Calculated properties

crystal; symmetry; case; functional; result; measured
FeGa3O6; No. 8; -; r2SCAN meta-GGA; magnetic moment 0.00 μB/atom; -
Na2CoO3; No. 9; -; r2SCAN meta-GGA; "largest atomic moment 2.81 μB; magnetisation 0.00 T; lead of parallel spins over the best other order -207 meV per magnetic atom"; -
CaAl2; P6/mmm; -; r2SCAN meta-GGA; volume 22.8 Å³/atom; CaAl2 (Fd-3m): volume 21.49 Å³/atom (diffraction)
MnIrAs; No. 62; double counting: fixed, kelvin: 600; PBEsol+DMFT at 600 K with a fixed double counting; magnetic ions' share of the states at the poorer edge of the gap by DMFT, taken as 0 if there is no gap or a wide band sets it 0.0 %; -
Mn4Au; No. 139; -; r2SCAN meta-GGA; calculated band gap 0.00 eV; -
Ce2RhIn8; No. 123; -; r2SCAN meta-GGA; "shear modulus 40.1 GPa; Young's modulus 100 GPa"; -
K2NaGaAs2; Ibam; -; DFT (PBE); formation energy -0.51 eV/atom; -
Cs2TaNbO6; No. 12; -; r2SCAN meta-GGA; magnetic moment 0.00 μB/atom; -